Computed values

formula	symmetry	case	method	remark	highest zone-center phonon [cm⁻¹]	experiment
Ni2GeSi	P2_1	-	PET-OMat-S (machine-learned potential)	without LO-TO splitting	356	-
InAg3Li4S4	P-43m	-	PBEsol	without LO-TO splitting	362	-
CuAu-ordered InGaSb2	P-4m2	+2% uniaxial strain along [110], other dimensions held	PBEsol	without LO-TO splitting	194	-
vacancy-ordered double perovskite cesium tellurium chloride	-	(001) in-plane biaxial strain of -1%	r²SCAN	without LO-TO splitting	281	unstrained Cs2TeCl6 (Fm-3m): highest zone-centre phonon = 289 cm⁻¹ (single crystal, Raman)
Ti4CN3	Pm-3m	P = 10 GPa	GFN1-xTB (tight binding)	without LO-TO splitting	577	-
Hf2As2S	P-3m1	-	PET-OMat-S+D3(BJ) (machine-learned potential)	without LO-TO splitting	285	-
rock-salt PbTe	Fm-3m	-0.75% uniaxial strain along [111]	CHGNet 0.3.0 (machine-learned potential)	without LO-TO splitting	27	unstrained PbTe (Fm-3m): highest zone-centre phonon = 31.7 cm⁻¹ (a transverse optical mode, at 300 K)
HfO2	Pbcn	-	PBEsol	without LO-TO splitting	785	HfO2 (P21/c): highest zone-centre phonon = 773 cm⁻¹ (Raman scattering)
Y3GaO6	R3	-	PBE	without LO-TO splitting	589	-
InAl5P6	P3m1	-	GFN1-xTB (tight binding)	without LO-TO splitting	407	-
SnGe	Fmmm	-	PET-OMAD-S (machine-learned potential)	without LO-TO splitting	203	-
SnHfS4	P-3m1	on the lattice of SnPtS4	PBE+D3(BJ)	without LO-TO splitting	367	-
AcN (actinium nitride)	P6_3mc	-	PBEsol	without LO-TO splitting	383	-
wurtzite copper(I) chloride	P6_3mc	-	revPBE	without LO-TO splitting	220	CuCl (F-43m): highest zone-centre phonon = 173 cm⁻¹ (single crystal, 80 K, Raman)
CsKCl2	R-3m	(0001) in-plane biaxial strain of +0.5%	PBEsol	without LO-TO splitting	141	-
Nb2AlCN2	I4mm	-	SevenNet-l3i5 (machine-learned potential)	without LO-TO splitting	650	-